{"compound": "AuBa₄N", "space_group": "Cmcm, orthorhombic", "method": "DFT (r2SCAN)", "volume [Å³/atom]": 42}
{"compound": "C₁₅H₁₃N₃O₂", "space_group": "P1̄, triclinic", "method": "r2SCAN+rVV10", "volume [Å³/atom]": 9}
{"compound": "Mg₂CaBa₂", "space_group": "P2₁/m, monoclinic", "method": "DFT (r2SCAN)", "volume [Å³/atom]": 43}
{"compound": "Co₂FeSc₃", "space_group": "P4/mmm, tetragonal", "method": "DFT (r2SCAN)", "volume [Å³/atom]": 16}
{"compound": "C13H9BrN4", "space_group": "Cc", "method": "r2SCAN+rVV10", "volume [Å³/atom]": 11}
{"compound": "Y2NiPd3Ge4", "space_group": "P-4m2", "method": "DFT (r2SCAN)", "volume [Å³/atom]": 18}
{"compound": "C₁₂H₆N₂S₄", "space_group": "P2₁/c, monoclinic", "method": "r2SCAN+rVV10", "volume [Å³/atom]": 12, "observed": "volume = 12.81 Å³/atom (293 K, diffraction)"}
{"compound": "Rb3CeAc3O8", "space_group": "R-3m", "method": "DFT (r2SCAN)", "volume [Å³/atom]": 22}
{"compound": "TlNa₂KI₄", "space_group": "P2/m, monoclinic", "method": "r2SCAN+rVV10", "volume [Å³/atom]": 37}
{"compound": "pseudo-hollandite Cr₅TlSe₈", "method": "DFT (r2SCAN)", "volume [Å³/atom]": 22, "observed": "volume = 20.76 Å³/atom (diffraction)"}
{"compound": "Al₃AgLa₂", "space_group": "P6₃/mmc, hexagonal", "method": "DFT (r2SCAN)", "volume [Å³/atom]": 22}
{"compound": "Y6C2PSe3", "space_group": "C2/m", "method": "DFT (r2SCAN)", "volume [Å³/atom]": 21}